Simulation summary

[PBE+D3] Ba3Al2Si2 (Immm), +2% biaxial strain in the (010) plane: average volume per atom = 31.7 Å³ per atom; vs experiment: unstrained Ba3Al2Si2 (Immm): volume = 29.86 Å³/atom (diffraction)
[GFN1-xTB (tight binding)] cubic TiO (#221): average volume per atom = 11.0 Å³ per atom; vs experiment: TiO (Fm-3m): volume = 9.89 Å³/atom (diffraction)
[GGA-PBE] tetragonal TlGaCu2S4 (#82): average volume per atom = 21.1 Å³ per atom
[PBE+D3] MgSn2ZnO4 (I4mm): average volume per atom = 17.4 Å³ per atom
[GGA-PBE] thortveitite-type Cd2As2O7: average volume per atom = 14.4 Å³ per atom; vs experiment: volume = 13.55 Å³/atom (293 K, diffraction)
[GGA-PBEsol] monoclinic SnGe3Si2N8 (#6), +1.6% uniaxial deformation along [100]: average volume per atom = 12.4 Å³ per atom
[PBE+U] monoclinic VBi2CoO6 (#15): average volume per atom = 12.6 Å³ per atom
[DFT-LDA] AsSb3Se2Te4 (R3m): average volume per atom = 28.1 Å³ per atom
[GGA-PBE] rhombohedral In6P5As (#146): average volume per atom = 26.9 Å³ per atom
[GGA-PBE] monoclinic PbZrSi2Ge4 (#6): average volume per atom = 22.9 Å³ per atom
[PET-OMat-S+D3(BJ) (machine-learned potential)] Mg5SeTe4 (I-4): average volume per atom = 31.4 Å³ per atom
[SevenNet-l3i5 (machine-learned potential)] Co2Ni2SiGe3 (Pm): average volume per atom = 13.0 Å³ per atom